compound; symmetry; case; functional; result; experiment
rhombohedral V₄Ru₁₁Ge₅; R-3m, no. 166; -; DFT-PBE; "lattice constant a 4.254 Å; lattice constant c 52.88 Å"; -
tetragonal hafnium titanate; I-4m2, no. 119; +1.2% equibiaxial strain in (001); DFT-PBEsol; "lattice constant a 3.925 Å; lattice constant c 9.869 Å; density 6.344 g/cm³; mean distance to the nearest neighbour 1.982 Å; shortest distance from Hf to its first shell of neighbours 2.027 Å; longest distance from Hf to its first shell of neighbours 2.119 Å"; unstrained HfTiO4 (Pbcn): density = 7.21 g/cm³
cubic Y₂FeAlO₆; Fm-3m, no. 225; at 20 gigapascals; DFT-PBE; "lattice constant a 7.246 Å; density 6.227 g/cm³; mean distance to the nearest neighbour 1.954 Å"; -
trigonal Ba₃SrNb₂O₉; P-3m1, no. 164; under uniaxial strain of -2% in the [0001] direction; DFT-PBEsol; "lattice constant a 5.945 Å; lattice constant c 7.506 Å; density 5.994 g/cm³; mean distance to the nearest neighbour 2.165 Å; shortest distance from Sr to its first shell of neighbours 2.361 Å; longest distance from Sr to its first shell of neighbours 2.361 Å"; -
Na5LiSe6; P-62m; +0.8% uniaxial strain along [001]; DFT-PBEsol; "lattice constant a 7.844 Å; lattice constant c 5.487 Å; density 3.364 g/cm³; mean distance to the nearest neighbour 2.706 Å; shortest distance from Na to its first shell of neighbours 2.951 Å; longest distance from Na to its first shell of neighbours 3.087 Å"; -
orthorhombic KMnSnF₇; Cmcm, no. 63; -; PBE+U; "lattice constant a 6.697 Å; lattice constant b 10.96 Å; lattice constant c 8.300 Å"; -
β-copper monoselenide; -; -1.6% equibiaxial strain in (001); DFT-PBEsol; "lattice constant a 3.801 Å; lattice constant b 6.896 Å; lattice constant c 16.96 Å; density 6.387 g/cm³; mean distance to the nearest neighbour 2.312 Å; shortest distance from Se to its first shell of neighbours 2.233 Å"; unstrained CuSe (klockmannite, P63/mmc): density = 6.122 g/cm³ (298 K, X-ray density)
orthorhombic La₃Sn₄; Cmcm, no. 63; under uniaxial strain of -1.5% in the [010] direction; DFT-PBE; "lattice constant a 4.608 Å; lattice constant b 11.81 Å; lattice constant c 16.07 Å; density 6.768 g/cm³; mean distance to the nearest neighbour 3.142 Å; shortest distance from La to its first shell of neighbours 3.207 Å"; La3Sn4 (Cmcm): a = 4.514, b = 11.904, c = 15.838 Å (single crystal, single-crystal X-ray diffraction, on the paper's own axes)
Mo3WS8; Pmm2; -0.8% biaxial strain in the (010) plane; PBE+D3(BJ); "lattice constant a 3.125 Å; lattice constant b 12.12 Å; lattice constant c 5.412 Å; density 5.900 g/cm³; mean distance to the nearest neighbour 2.395 Å; shortest distance from Mo to its first shell of neighbours 2.394 Å"; -
tetragonal zirconium titanate; I-4m2, no. 119; -; DFT-PBE; "lattice constant a 3.919 Å; lattice constant c 10.26 Å; density 4.278 g/cm³; mean distance to the nearest neighbour 1.999 Å; shortest distance from Zr to its first shell of neighbours 2.043 Å; longest distance from Zr to its first shell of neighbours 2.188 Å"; ZrTiO4 (orthorhombic, Pbcn): density = 5.15 g/cm³ (theoretical density from unit cell)
tetragonal TiZrN₂; P4/mmm, no. 123; -; DFT-PBE; "lattice constant a 3.150 Å; lattice constant c 4.442 Å; density 6.296 g/cm³; mean distance to the nearest neighbour 2.221 Å; shortest distance from N to its first shell of neighbours 2.221 Å; longest distance from N to its first shell of neighbours 2.227 Å"; -
CuC5N3H4S; P21; -; r²SCAN+D3(BJ); "lattice constant a 3.700 Å; lattice constant b 10.46 Å; lattice constant c 8.154 Å; density 2.146 g/cm³; mean distance to the nearest neighbour 1.228 Å; β of the conventional cell 98.49 °"; -
cubic thorium oxide; -; -; DFT-r2SCAN; "lattice constant a 5.602 Å; density 9.977 g/cm³; mean distance to the nearest neighbour 2.426 Å; shortest distance from O to its first shell of neighbours 2.426 Å; longest distance from O to its first shell of neighbours 2.426 Å"; a = 5.599 Å (fluorite, powder, 293 K, X-ray diffraction), density = 10 g/cm³ (fluorite, theoretical density)
orthorhombic gallium orthoniobate; Cmmm, no. 65; -; DFT-PBE; "lattice constant a 6.547 Å; lattice constant b 6.800 Å; lattice constant c 3.038 Å; density 5.564 g/cm³; mean distance to the nearest neighbour 1.992 Å; shortest distance from O to its first shell of neighbours 1.987 Å"; -
alpha-AgSbS2; C2/c; -1.5% uniaxial strain along [001]; DFT-r2SCAN; "lattice constant a 12.83 Å; lattice constant b 4.652 Å; lattice constant c 13.06 Å; density 5.060 g/cm³; mean distance to the nearest neighbour 2.454 Å; shortest distance from Ag to its first shell of neighbours 2.388 Å"; "AgSbS2 (C2/c): a = 12.859, c = 13.227 Å (295 K, powder XRD, on the paper's own axes); unstrained AgSbS2 (miargyrite, C2/c): density = 5.19 g/cm³"
orthorhombic GeSi₃O₈; Immm, no. 71; +3% equibiaxial strain in (010); DFT-PBEsol; "lattice constant a 5.627 Å; lattice constant b 5.934 Å; lattice constant c 6.221 Å; density 4.555 g/cm³; mean distance to the nearest neighbour 1.807 Å; shortest distance from Si to its first shell of neighbours 1.778 Å"; -